First-principles data

DFT-r2SCAN gives Rh2CdGe in P4/mmm, tetragonal a formation energy of -0.41 eV/atom. r2SCAN with the RPA's correction predicts that a neutral La vacancy in LaRuSi2 in P21/m has an energy of a vacancy of La with the RPA's correction of 4.72 eV. DFT-r2SCAN predicts that Sr3Zr2O7 in I4/mmm has an electronic permittivity by r2SCAN of 3.99. DFT-HSE06 gives silver thiophosphate (Ag3PS4) in Pmn2_1, orthorhombic a calculated band gap of 2.25 eV. As measured, it has a band gap of 2.43 eV (powder, diffuse reflectance).